Simulation summary

Q: What does vdW-DF2 give for B4PAsSb2 in R3m (remark: doubtful: it includes the strain energy of another functional's geometry)?
A: The formation energy per atom is 0.30 eV atom⁻¹.

Task: estimate the r²SCAN result for LaRh6Sn4 in #187.
Answer: formation energy per atom -0.59 eV atom⁻¹

Q: What does HSE06 give for Ca4Mg2As2BiSb in Cm?
A: The formation energy per atom is -1.06 eV atom⁻¹.

Task: estimate the PBEsol result for MgNiIn in #62.
Answer: formation energy per atom -0.18 eV atom⁻¹

Task: estimate the LDA result for Ba2Ag2AsSb in #187 (remark: doubtful: it includes the strain energy of another functional's geometry).
Answer: formation energy per atom -0.78 eV atom⁻¹

Task: estimate the PBEsol result for U2Fe2Sn in #127.
Answer: formation energy per atom -0.15 eV atom⁻¹

Task: estimate the HSE06 result for K2S3 in #36.
Answer: formation energy per atom -0.86 eV atom⁻¹
As measured, it has a formation enthalpy of -467 kJ/mol (at 298 K, from a table of recommended values).

Q: What does OFR2 give for In3SbTe2 in #71 (remark: doubtful: it includes the strain energy of another functional's geometry)?
A: The formation energy per atom is -0.28 eV atom⁻¹.

Q: What does LDA give for TiAuAl in #216 (remark: doubtful: it includes the strain energy of another functional's geometry)?
A: The formation energy per atom is -0.45 eV atom⁻¹.

Task: estimate the PBEsol result for FeRu2B3 in #155.
Answer: formation energy per atom -0.29 eV atom⁻¹

Q: What does PBEsol give for Zn3CdHg6S4Te6 in #6?
A: The formation energy per atom is -0.26 eV atom⁻¹.

Task: estimate the HSE06 result for Ru3Ir2Ni in P3m1 (remark: doubtful: it includes the strain energy of another functional's geometry).
Answer: formation energy per atom 0.09 eV atom⁻¹

Task: estimate the r²SCAN result for Pb4Sn4S2TeSe5 in Pm.
Answer: formation energy per atom -0.51 eV atom⁻¹

Q: What does LDA give for SrAg2SnS4 in #23 (remark: doubtful: it includes the strain energy of another functional's geometry)?
A: The formation energy per atom is -0.79 eV atom⁻¹.

Q: What does PBEsol give for Ca2RuH6 in Fm-3m?
A: The formation energy per atom is -0.67 eV atom⁻¹.

Task: estimate the PBEsol+D3(BJ) result for Na2ZnPH in #11 (remark: doubtful: it includes the strain energy of another functional's geometry).
Answer: formation energy per atom -0.33 eV atom⁻¹

Task: estimate the r²SCAN result for TaV3Pt12 in #42.
Answer: formation energy per atom -0.56 eV atom⁻¹

Q: What does PBEsol give for SrPb2C3O9 in #5?
A: The formation energy per atom is -1.73 eV atom⁻¹.

Q: What does HSE06 give for SrMgZn2Si2 in #164 (remark: doubtful: it includes the strain energy of another functional's geometry)?
A: The formation energy per atom is -0.25 eV atom⁻¹.

Task: estimate the PET-OMAD-S (machine-learned potential) result for Cs3InBr4 in I4/mmm.
Answer: formation energy per atom -1.57 eV atom⁻¹

Q: What does r²SCAN give for Ti2NbZn in I4/mmm?
A: The formation energy per atom is -0.09 eV atom⁻¹.

Q: What does PET-OMAD-S (machine-learned potential) give for Sc4Sb4Se3S in #107?
A: The formation energy per atom is -1.09 eV atom⁻¹.

Q: What does PBEsol give for Rb2CuAuCl6 in #139?
A: The formation energy per atom is -1.14 eV atom⁻¹.

Task: estimate the HSE06 result for TiSi3C4 in Cm.
Answer: formation energy per atom -0.20 eV atom⁻¹